Simulation summary

| Crystal | Space group | Case | Theory | Remark | Result | observed |
|---|---|---|---|---|---|---|
| W₂VNbGe₄Si₄ | Pmmm, #47 | +2.25% shear strain between [010] and [100] | DFT (PBE) | - | computed band gap 0.00 eV | - |
| RbCs₅Br₆ | P3̄m1, #164 | - | HSE06@PBE | - | computed smallest direct gap 5.531 eV | - |
| half-Heusler TbNiSb | F-43m | - | DFT (PBEsol) | - | energy of formation -0.91 eV per atom | - |
| H₁₂CuSnN₂O₆ | P1̄, #2 | - | r2SCAN+D3(BJ) | - | net moment 0.05 μB per atom | - |
| Ge₂HfTiO₆ | P4/mmm, #123 | - | DFT (PBE) | - | mean electron mass 0.27 electron masses | - |
| Ru₃AgSi₂ | P6/mmm, #191 | - | SevenNet-l3i5 (machine-learned potential) | - | shear modulus (Hill average) 40.65 GPa; Young's modulus (Hill average) 114.0 GPa; elastic constant C11 224.2 GPa; elastic constant C12 170.3 GPa; elastic constant C13 181.7 GPa; elastic constant C33 246.3 GPa | - |
| BiSrO₂I | Cmcm, #63 | - | hybrid DFT (HSE06) | - | computed band gap 3.82 eV | - |
| Li2GaAlO4 | C2/m | -1.5% biaxial strain in the (010) plane | DFT (PBEsol) | - | longest distance from Li to its first shell of neighbours 2.124 Å; strain normal to the (010) plane 0.579 % | - |
| Al₄NPSb₂ | R3m, #160 | - | LAK | doubtful: it includes the strain energy of another functional's geometry | energy of formation -0.18 eV per atom | - |
| hexagonal boron nitride | - | -1.2% biaxial strain in the (0001) plane | GW (G₀W₀@PBEsol) | - | computed band gap 5.22 eV | unstrained BN (hexagonal, P63/mmc): band gap = 6.0 eV |
| Mo₂TiWTe₈ | Pmm2, #25 | -0.75% uniaxial strain along [100] | rev-vdW-DF2 | - | density of states within about 0.4 eV of the Fermi level 0.451 states/eV per atom; energy relative to the unstrained cell 0.508 meV/atom; uniaxial stress, positive in tension -0.687 GPa | - |
| AlPN2 | C2/m | - | DFT-LDA | - | mean electron mass 0.57 electron masses | - |
| Cu₂CoMo | Amm2, #38 | +3% uniaxial strain along [100], other dimensions held | DFT (PBE) | - | mean distance to the nearest neighbour 2.538 Å; shortest distance from Co to its first shell of neighbours 2.569 Å; longest distance from Co to its first shell of neighbours 2.695 Å | - |
| NbHfS₄ | P4̄m2, #115 | - | MACE-MPA-0 (machine-learned potential) | without LO-TO splitting | top optical phonon 274 cm⁻¹ | - |
| HfCoNiSi2 | I-4m2 | - | DFT (PBEsol) | - | lattice constant a 3.691 Å; lattice constant c 9.673 Å; density 8.879 g/cm³; mean distance to the nearest neighbour 2.362 Å; shortest distance from Co to its first shell of neighbours 2.240 Å; longest distance from Co to its first shell of neighbours 2.240 Å | - |
| Sn₂CdTe₃ | P3̄m1, #164 | on the lattice of CdGe2Te3 | DFT (r2SCAN) | doubtful | density of states within about 0.2 eV of the Fermi level 0.148 states/eV per atom | - |
| In₄BSc₃N₈ | P3m1, #156 | - | DFT (r2SCAN) | - | mean electron mass 0.19 electron masses | - |
| SnSi₃ | P4̄m2, #115 | - | hybrid DFT (HSE06) | - | computed smallest direct gap 1.030 eV | - |
| In₄CdMgSe₈ | F4̄3m, #216 | - | DFT (PBE) | - | mean electron mass 0.05 electron masses | - |
| 1T-platinum(IV) selenide | - | +2.4% uniaxial strain along [1-100], other dimensions held | PBE+D3(BJ) | - | mean distance to the nearest neighbour 2.533 Å; shortest distance from Se to its first shell of neighbours 2.533 Å; longest distance from Se to its first shell of neighbours 2.552 Å | - |
| MgZn5O6 | P3m1 | - | HSE06@PBE | - | computed band gap 2.81 eV | - |
| Mo₄WZrN₆ | P3m1, #156 | at 8 GPa | DFT (PBE) | - | density of states within about 0.4 eV of the Fermi level 0.404 states/eV per atom | - |
| GaInSe₂ | R3m, #160 | - | PBE+D3(BJ) | - | computed band gap 0.32 eV | - |
| Sb2PCl | P3m1 | - | DFT (PBEsol) | doubtful | density of states within about 0.4 eV of the Fermi level 0.355 states/eV per atom | - |
| PtGdGe | Pnma, #62 | - | PBE+U | - | net moment 2.39 μB per atom | - |
| 3R-MoSSe | R3m | at 2 GPa | GW (G₀W₀@PBE) | - | computed band gap 0.91 eV | MoSSe (P3m1): optical gap = 1.68 eV (film, 1 layer, photoluminescence) |
| ZnMg₅Se₆ | Cmmm, #65 | - | DFT (PBE) | - | energy of formation -1.09 eV per atom | - |
| PbPt₆Si₂ | P6̄2m, #189 | - | DFT (PBEsol) | - | energy of formation -0.32 eV per atom | - |
| Al₃In₄P₃As₄ | R3m, #160 | +1% biaxial strain in the (0001) plane | GFN1-xTB (tight binding) | - | energy relative to the unstrained cell 1.602 meV/atom; mean in-plane stress, positive in tension 1.026 GPa | - |
| BC8 elemental tin | - | - | PET-OMAD-S (machine-learned potential) | - | energy relative to the P63/mmc structure 33.29 meV/atom | - |
| Ga₂CuAgSe₄ | I4̄, #82 | +2% biaxial strain in the (001) plane | DFT (PBE) | - | strain normal to the (001) plane -2.530 % | - |
| Pd2Co3 | I4/mmm | - | SevenNet-0 (machine-learned potential) | - | elastic constant C44 108.8 GPa | - |